Calculated properties

CsCl-type KBr by PBE → volume 32.7 Å^3/atom; vs lab value: KBr (Fm-3m): volume = 35.69 Å³/atom (diffraction)